DFT results

Within DFT-r2SCAN, RbSrVO4 (Cmcm) is found to have an electronic permittivity of 3.07, a lowest optical vibration at Γ of 49 cm⁻¹ and a highest vibration at Γ, with the longitudinal shift of 935 cm⁻¹.
Within r²SCAN with independent particles and G0W0's gap, ZrTiO4 (I-4m2) is found to have an electronic permittivity by independent particles of 4.47.
Within DFT-r2SCAN, BaAg2Au2Sb2 (R-3m) is found to have a net moment of 0.00 μB/atom.
LiYAl2 (F-43m) was studied in DFT-r2SCAN, where its density equals 3.32 g/cm³, its cohesive energy equals 3.43 eV/atom and its states at Fermi level equals 0.328 per eV per atom.
Within DFT-HSE06, Ge2O3 (R-3) is found to have a theoretical least direct gap of 4.61 eV.
Within DFT-r2SCAN, CsLaS2 (R-3m) is found to have a volume of 32.9 Å³/atom.
Within a learned potential, at 300 K with vibrations, on a structure that the potential relaxed and DFT didn't, LaZrP2 (R-3m) is found to have a volume at 300 K with vibrations by a learned potential of 22.09 Å³ per atom.
Cd2ZnO3 (Cmc21) was studied in DFT-r2SCAN, where its density equals 6.42 g/cm³, its energy above competing phases equals 52 meV/atom and its cohesive energy equals 3.35 eV/atom.
Within DFT-HSE06, K2MgZnP2 (Pmmn) is found to have a net moment of 0.00 μB/atom.
Within HSE06 (with PBE's spin-orbit coupling added), CsRbPb2Br6 (I-42m) (gap: HSE06, wavelength: 589, thickness: 500) is found to have a theoretical excess of the least direct gap over the band gap with spin-orbit coupling of 0.00 eV.
Bi2Al4O9 (Pbam) was studied in DFT-r2SCAN, where its volume equals 11.9 Å³/atom. Experiment gives it a volume of 11.91 Å³/atom (diffraction).
Within DFT-r2SCAN, BaPdSn3 (I4mm) is found to have a highest vibration at Γ, without the longitudinal shift of 165 cm⁻¹, a lowest optical vibration of 67 cm⁻¹ and a frequency of Ba in step with its own copies of 80 cm⁻¹.
SbS2 (C2/m) was studied in r²SCAN+rVV10 (remark: without LO-TO splitting), where its top optical phonon equals 475 cm-1.
Within DFT-r2SCAN, ScMgIr2 (Fm-3m) is found to have an energy above competing phases of 10 meV/atom and a states at Fermi level of 0.40 per eV per atom.
Within r²SCAN+rVV10, K3Au3As2 (R-3m) (remark: without LO-TO splitting) is found to have a top optical phonon of 227 cm-1.
Within DFT-HSE06, KNa(NO2)2 (Fddd) is found to have a theoretical least direct gap of 4.51 eV.
Heusler Cu2ZrIn was studied in DFT-r2SCAN, where its energy of formation equals -0.28 eV/atom.
AuBiAs6P8 (Pnma) (temperature: 300) was studied in Boltzmann equation in r²SCAN, where its mean width of the phonons, as a share of their frequency, in r2SCAN at 300 K equals 3.5 %.
Sr2GaSn (Amm2) (wavelength: 633, thickness: 10) was studied in r²SCAN, for the best-conducting or the mean polarisation, where its energy of the lowest plasmon for the best-conducting or the mean polarisation equals 11.13 eV and its photon energy at which transitions between bands give an ε2 of 1 for the best-conducting or the mean polarisation equals 0.38 eV.
Y2Zr3O9 (P-1) was studied in DFT-r2SCAN, where its volume equals 12.4 Å³/atom.
Ba2HgAs2 (Cmc21) was studied in r²SCAN+rVV10 with independent particles and HSE06's gap, where its absorption coefficient at 1310 nm equals 2.12 per μm.
Within optB86b-vdW, HgPtO2 (R-3m) is found to have a density of 10.87 g/cm³ and a states at Fermi level of 0.335 per eV per atom.
Ta2ReOs (Fm-3m) was studied in DFT-r2SCAN, where its resistivity at 300 K of a square wire 8 nm wide in r2SCAN equals 59.0 μΩ cm.
Ga2HTe2Cl (Cm) was studied in rev-vdW-DF2, where its volume equals 27.5 Å³/atom.
Within vdW-DF3-opt2, K2NaGaP2 (Ibam) is found to have an energy of formation of -0.50 eV/atom.
PNCl2 (Pnma) was studied in r²SCAN+D4, where its volume equals 23.2 Å³/atom. When PNCl2 (P212121) is measured, the volume is 23.55 Å³/atom (diffraction).
SrHfN2 (P4/nmm) was studied in DFT-r2SCAN, where its net moment equals 0.00 μB/atom.
Within r²SCAN, from the optical spectrum, BaIrSn3 (I4mm) is found to have a plasma energy of the free electrons of 3.54 eV.
KInTe2 (I4/mcm) (gap: own, wavelength: 589, thickness: 500) was studied in r²SCAN+rVV10, where its birefringence at 589 nm equals 0.364.
AgTeO2(NO3) (Pbcn) was studied in r²SCAN+rVV10, where its density equals 5.38 g/cm³, its energy above competing phases equals 19 meV/atom and its cohesive energy equals 3.73 eV/atom.
Sr2SnSe4 (Ama2) (temperature: 300) was studied in Boltzmann equation in PET-OMAD, on a structure that the potential relaxed and DFT didn't, where its share of the lattice thermal conductivity that is tunnelling between modes at 300 K by the Boltzmann equation in a learned potential equals 39 %, its share of the heat-carrying phonons' scattering that is by four-phonon collisions at 300 K by the Boltzmann equation in a learned potential equals 13 % and its free path beyond which half of the heat is carried at 300 K by the Boltzmann equation in a learned potential equals 3.2 nm.
Mg2CoMo2O5 (C2/m) was studied in r²SCAN+U, where its volume equals 10.2 Å³/atom.